Simulation summary

At the LDA (VWN) level, Sn₄S₇Se in P3m1, no. 156 shows a computed Eg of 0.63 eV.

According to HSE, a (010)-oriented GeSiO₄ surface in Cmmm, no. 65 (12.3 Å thick film) has an E_vac − E_VBM of 8.97 eV.

According to LDA, a (010)-oriented ZrTiGe₂ surface in Amm2, no. 38 (5.8 Å thick film) has a work function φ of 3.77 eV.

At the HSE level, α-gallium germanium telluride shows a computed Eg of 0.67 eV.

At the GGA-PBE level, the (111) surface of K2WCl6 in Fm-3m (5.8 Å film) shows a surface energy γ of 0.06 J/m².

At the r²SCAN level, a neutral Ti-on-Hf antisite in HfTiCO in R3m (28-atom cell) shows a DOS within ~0.4 eV of EF of 0.363 states/eV per atom.

At the HSE06@PBE level, a (100)-oriented SnSi₂Ge₃ surface in I4̄m2, no. 119 (hydrogen-terminated film, 6.1 Å thick) shows an electron affinity χ of 3.18 eV.

According to GGA-PBEsol, the (001) surface of Hg2As3I in C2/c (4.2 Å film) has a computed Eg of 1.24 eV.

According to HSE06@PBE, N(O) (next to 3 Ga) in GaAlO₃ in Cm, no. 8 (dopant: N, 8.33%) (remark: doubtful) has a computed widest band gap in the vicinity of the Fermi level of 2.862 eV. Measurements on GaAlO3 (alloy, R-3c) find a band gap of 6.45 eV (film, XPS energy-loss onset).

At the MACE-MPA-0 (machine-learned potential) level, the (010) surface of Co2P in Pnma (5.2 Å film) shows a surface energy γ of 2.06 J/m².

At the rev-vdW-DF2 level, a two-dimensional (2D) nanosheet of PtAsF in P3m1, no. 156 (5 layers thick) shows a mean distance to the closest neighbouring atom of 2.387 angstrom, a height difference Δz between the highest and lowest atoms of 22.19 angstrom and an average interlayer spacing of 4.897 angstrom.

At the GGA-PBE level, hexagonal-diamond Ge in P63/mmc shows a mean atomic volume of 23.9 Å³ per atom. In experiments on Ge (Fd-3m), the volume is 22.63 Å³/atom (298 K, diffraction).

At the GGA-PBE level, a (110)-oriented W₂CoNi surface in Pmmm, no. 47 (6.5 Å thick film) shows a DOS within ~0.2 eV of EF of 1.161 states/eV per atom.

According to PET-OMat-S (machine-learned potential), AlInB4N3P3 in Cm has a bulk modulus B of 154 GPa.

At the optB88-vdW level, a (110)-oriented NbMo surface in I4₁/amd, no. 141 (9.0 Å thick film) (remark: doubtful: it includes the strain energy of another functional's geometry) shows a surface energy γ of 2.62 J/m².

At the PET-OMAD-S (machine-learned potential) level, Nb8CN5 in C222 shows a shear modulus (VRH average) of 136.9 GPa, a VRH-averaged elastic modulus E of 350.4 GPa, a highest Gamma-point phonon wavenumber of the calculated cell of 693.6 cm⁻¹, an enthalpy of mixing ΔH_mix from the I4/mmm end members Nb₄N₃ and Nb₄C₃ of -4.324 meV per atom, a Poisson's ratio (Voigt–Reuss–Hill average) of 0.280 and an aggregate compressional wave velocity VP of 7.343 km s⁻¹.